First-principles data

formula, symmetry, case, method, remark, result, experiment
orthorhombic CuBi2KS4, "Cmc21, #36", -, HSE06, -, calculated least direct gap 1.42 eV; calculated band gap with spin-orbit coupling 0.64 eV, -
BaGdO3, R-3c, -, r2SCAN+rVV10, -, net moment 1.20 μB/atom, -
hexagonal ordered Hf0.5Zr0.5(11-21) surface, "P-6m2, #187", -, LDA, -, surface energy 2.08 J/m2, -
monoclinic InAgTeSe(010) surface, "Cc, #9", -, r2SCAN+rVV10, -, ionization energy 5.58 eV, -
rhombohedral ordered MgTe0.25Se0.75(01-18) surface, "R-3m, #166", -, r²SCAN, -, ionization energy 4.55 eV, -
orthorhombic Ni3Pr2Ge5, "Ibam, #72", -, GGA-PBEsol, -, volume 16.9 Å³/atom, -
Nb4O5, P42/nmc, (201) surface, RPBE, "on (201), next to Nb", barrier to splitting gaseous CH4 in RPBE 0.272 eV; transition-state energy for splitting CH4 in RPBE 0.27 eV; energy of CH4's fragments side by side in RPBE -0.39 eV, -
FeSi-type AlPt(100) surface, -, -, RPBE, -, adsorption energy of H by RPBE -0.09 eV; adsorption energy of S by RPBE -0.792 eV; adsorption energy of H less that of S by RPBE 0.70 eV, -
tetragonal Dy5BS4, "I4/m, #87", -, r²SCAN, -, volume 20.8 Å³/atom, -
orthorhombic CdLuCsSe3, "Cmcm, #63", -, HSE06, -, calculated band gap 3.12 eV, -
monoclinic AuRh24Co23As24, "Pm, #6", -, r²SCAN, -, density 10.27 g/cm³; energy above competing phases 137 meV/atom; cohesive energy 4.55 eV/atom; states at Fermi level 0.53 per eV per atom, -
tetragonal bismuth oxyselenide, "I4/mmm, #139", -, "r2SCAN, over all directions", -, mean electron mass 0.19 m_e, electron mass 0.37 m_e (along c)